{"compound": "Si₃CSn₂", "space_group": "P3m1", "method": "PET-OMat-S (machine-learned potential)", "V/N [Å^3/atom]": 21}
{"compound": "VFeBi", "space_group": "F4̄3m", "method": "DFT-r2SCAN", "V/N [Å^3/atom]": 17}
{"compound": "TiFePt₂Ni₄", "space_group": "Pmmm", "method": "DFT (LDA)", "V/N [Å^3/atom]": 12}
{"compound": "ordered Ga₀.₆₂₅Al₀.₃₇₅S", "space_group": "P3m1", "method": "PBE+D3(BJ)", "V/N [Å^3/atom]": 21}
{"compound": "ordered Cd₀.₅Mg₀.₅CS₃", "space_group": "R3̄", "system": "+1% biaxial strain in the (0001) plane", "method": "DFT-r2SCAN", "V/N [Å^3/atom]": 19}
{"compound": "ordered Ta₀.₇₅Nb₀.₂₅NO", "space_group": "Cm", "system": "-1% biaxial strain in the (100) plane", "method": "DFT-PBE", "V/N [Å^3/atom]": 14}
{"compound": "Ru₂CoSn", "space_group": "Fm3̄m", "method": "rev-vdW-DF2", "V/N [Å^3/atom]": 14}
{"compound": "β-Ge3N4", "space_group": "P63/m", "system": "-4.5% biaxial strain in the (0001) plane", "method": "CHGNet 0.3.0+D3(BJ) (machine-learned potential)", "V/N [Å^3/atom]": 12}
{"compound": "NbMoO₅", "space_group": "I4mm", "method": "DFT-PBE", "V/N [Å^3/atom]": 18}
{"compound": "rock-salt RbBr", "space_group": "Fm-3m", "method": "PBE+D3(BJ)", "V/N [Å^3/atom]": 41, "expt.": "volume = 40.65 Å³/atom (diffraction)"}
{"compound": "Zn₄VN₄", "space_group": "P4̄3m", "method": "PET-OMat-S (machine-learned potential)", "V/N [Å^3/atom]": 12}
{"compound": "HfZrNbN₃", "space_group": "P3m1", "method": "DFT-PBEsol", "V/N [Å^3/atom]": 11}
{"compound": "D03 Fe₃Ga", "space_group": "Fm3̄m", "system": "at 5 GPa", "method": "SevenNet-0 (machine-learned potential)", "V/N [Å^3/atom]": 12, "expt.": "Fe3Ga (Pm-3m) at ambient pressure: volume = 12.45 Å³/atom (diffraction)"}
{"compound": "Ru2CoNiSi8", "space_group": "R3m", "method": "DFT-r2SCAN", "V/N [Å^3/atom]": 14}
{"compound": "PtIn2", "space_group": "Fm-3m", "method": "DFT-r2SCAN", "V/N [Å^3/atom]": 22, "expt.": "volume = 21.48 Å³/atom (diffraction)"}
{"compound": "ordered Ga₀.₅Al₀.₅P", "space_group": "P3m1", "method": "PBE+D3", "V/N [Å^3/atom]": 21}
{"compound": "ordered In₀.₅Ga₀.₅P", "space_group": "P3m1", "system": "-1.6% biaxial strain in the (0001) plane", "method": "PET-OMat-S (machine-learned potential)", "V/N [Å^3/atom]": 23}
{"compound": "TaVO₅", "space_group": "Cmmm", "system": "at 6 GPa", "method": "CHGNet 0.3.0 (machine-learned potential)", "V/N [Å^3/atom]": 17, "expt.": "TaVO5 (Pnma) at ambient pressure: volume = 16.19 Å³/atom (diffraction)"}
{"compound": "RbBe₂BO₃F₂", "space_group": "R32", "system": "-2% uniaxial strain along [0001]", "method": "PET-OMAD-S (machine-learned potential)", "V/N [Å^3/atom]": 12, "expt.": "unstrained RbBe2BO3F2 (R32): volume = 12.53 Å³/atom (293 K, diffraction)"}
{"compound": "ordered ZnS₀.₂₅Se₀.₂₅Te₀.₅", "space_group": "Amm2", "method": "PET-MAD-S 1.6+D3(BJ) (machine-learned potential)", "V/N [Å^3/atom]": 24}
{"compound": "Hf3NbC4", "space_group": "Pm-3m", "method": "rev-vdW-DF2", "V/N [Å^3/atom]": 12}
{"compound": "α-lithium metagallate", "method": "SevenNet-l3i5 (machine-learned potential)", "V/N [Å^3/atom]": 9, "expt.": "LiGaO2 (Pna21): volume = 10.75 Å³/atom (diffraction)"}
{"compound": "NiCoAl2", "space_group": "R3m", "method": "DFT-PBE", "V/N [Å^3/atom]": 13}
{"compound": "ordered Ge₁.₅Si₁.₅N₄", "space_group": "C2", "method": "PET-OMat-S (machine-learned potential)", "V/N [Å^3/atom]": 11}
{"compound": "Pd3AgCu2Sn2", "space_group": "Pm", "system": "+0.8% biaxial strain in the (001) plane", "method": "DFT-PBE", "V/N [Å^3/atom]": 16}
{"compound": "Ba₂CaOsO₆", "space_group": "Fm3̄m", "system": "at 6 GPa", "method": "PET-OMat-S (machine-learned potential)", "V/N [Å^3/atom]": 14, "expt.": "Ba2CaOsO6 (Fm-3m) at ambient pressure: volume = 14.60 Å³/atom (diffraction)"}
{"compound": "Cd₇S₆Se", "space_group": "R3m", "system": "-1% biaxial strain in the (0001) plane", "method": "Stillinger-Weber (force field)", "V/N [Å^3/atom]": 25}
{"compound": "Cu₂AuSn", "space_group": "Fm3̄m", "method": "DFT-PBEsol", "V/N [Å^3/atom]": 15}
{"compound": "SrTiN₂", "space_group": "P4/nmm", "system": "at 15 GPa", "method": "MACE-MPA-0+D3(BJ) (machine-learned potential)", "V/N [Å^3/atom]": 13}
{"compound": "Li₂La₂Ti₃S₁₀", "space_group": "I4/mmm", "system": "at 4 GPa", "method": "PET-OMAD-S (machine-learned potential)", "V/N [Å^3/atom]": 18}
{"compound": "alpha-PbO2-type tin(IV) oxide", "method": "DFT-PBE", "V/N [Å^3/atom]": 12, "expt.": "SnO2 (P42/mnm): volume = 11.92 Å³/atom (diffraction)"}
{"compound": "ordered MgTe₀.₂₅Se₀.₇₅", "space_group": "R3m", "method": "RPBE", "V/N [Å^3/atom]": 30}